Simulation summary

Q: What does r²SCAN give for AgSbO₃ (silver antimonate) (space group No. 201)?
A: The crystallographic density Dx is 6.63 g/cm3, the decomposition energy (negative if stable) is 47 meV atom⁻¹ and the E_coh per atom is 3.89 eV per atom.

Task: estimate the r²SCAN result for GeHf₃O₈ (space group No. 215).
Answer: rigidity modulus 99 GPa and E-modulus 263 GPa

Task: estimate the r²SCAN result for BeGeLi₂S₄ (space group No. 121).
Answer: crystallographic density Dx 2.56 g/cm3, decomposition energy (negative if stable) 43 meV atom⁻¹ and E_coh per atom 3.88 eV per atom

Task: estimate the r²SCAN result for Be4B6O12S (space group I-43m).
Answer: crystallographic density Dx 2.94 g/cm3, decomposition energy (negative if stable) -47 meV atom⁻¹ and E_coh per atom 6.51 eV per atom

Q: What does r²SCAN give for Al₂₀P₁₅Si₄ (space group No. 51)?
A: The V/N is 20.7 Å^3/atom.

Q: What does r²SCAN give for the (0001) surface of Y2PtTe2 (space group R-3m)?
A: The ionization energy is 5.84 eV.

Q: What does r²SCAN give for the (112̄) surface of Ca₃HfLaO₉Ta (space group No. 14)?
A: The surface energy γ is 1.28 J/m2.

Task: estimate the HSE06 result for HgLi₂Se₄Si (space group No. 121).
Answer: calculated direct gap Eg^dir 2.33 eV

Q: What does r²SCAN give for In₄LiSe₅ (space group No. 87)?
A: The rigidity modulus is 27 GPa and the E-modulus is 69 GPa.

Q: What does r2SCAN+rVV10 give for CaHBr (calcium hydride bromide) (space group No. 129)?
A: The V/N is 19.3 Å^3/atom.
As measured, it has a volume of 19.62 Å³/atom (diffraction).

Q: What does r2SCAN, from the optical spectrum give for CaAg2 (space group Imma)?
A: The plasma frequency ωp of the free electrons is 5.27 eV.

Q: What does HSE06 give for BIrO₃ (space group No. 182)?
A: The V/N is 9.2 Å^3/atom.

Task: estimate the r2SCAN+rVV10 result for Ga₂GeMnN₄ (space group No. 121) (temperature: 300) (remark: without scattering by spins).
Answer: highest principal lattice thermal conductivity (LTC) at 300 K from an r2SCAN phonon BTE calculation 95.46 W/(m K), κL (avg., isotopically pure, 300 K, r2SCAN-BTE) 97.52 W/(m K), κph,a (300 K, r2SCAN BTE) 89.92 W/(m K), b-axis lattice thermal conductivity at 300 K from the Boltzmann transport equation with r2SCAN 89.92 W/(m K) and phonon thermal conductivity along the c axis at 300 K from r2SCAN Boltzmann transport calculations 95.46 W/(m K)

Task: estimate the PBEsol result for C₂ReSr₂ (space group No. 62).
Answer: magnetic moment 0.00 Bohr magnetons per atom

Task: estimate the r²SCAN result for BeGa₂O₄ (space group No. 148).
Answer: formation energy per atom -2.31 eV per atom

Task: estimate the r²SCAN result for Ge₂Os₃Sc₃Si (space group No. 189).
Answer: magnetic moment 0.00 Bohr magnetons per atom